Simulation summary

formula; space group; theory; volume [Å³/atom]; observed
LaGeSi; No. 63; GGA-PBE; 24.3; -
Mn5Ni7Cu4Ge4; C2; r²SCAN; 12.2; -
Cs2TlMoF6; No. 225; GGA-PBE; 21.8; volume 20.72 Å³/atom (diffraction)
KTl2; No. 191; r²SCAN; 34.1; -
LuZn2; No. 227; r²SCAN; 17.8; -
LaFeO2; No. 166; r²SCAN+U; 18.1; -
Li2MnCl5; No. 12; r²SCAN+U+rVV10; 20.4; -
OsO2F; No. 74; r²SCAN; 13.1; -
KFe2TaSe4; No. 8; r²SCAN+rVV10; 28.6; -
Sr2CrIrO6; No. 87; r²SCAN; 11.8; -
CuPtF6; No. 2; r²SCAN; 12.1; volume 12.28 Å³/atom (diffraction)
BiInO3; No. 62; r²SCAN+rVV10; 13.6; volume 13.99 Å³/atom (diffraction)
RbFeO2; No. 166; r²SCAN+U; 13.5; RbFeO2 (Pbca): volume 16.86 Å³/atom (298 K, diffraction)
Be7SiB2C2; No. 115; r²SCAN+rVV10; 7.6; -
La2CuScO6; No. 14; r²SCAN; 12.5; -
Na2AgCl3; No. 139; r²SCAN+rVV10; 21.2; -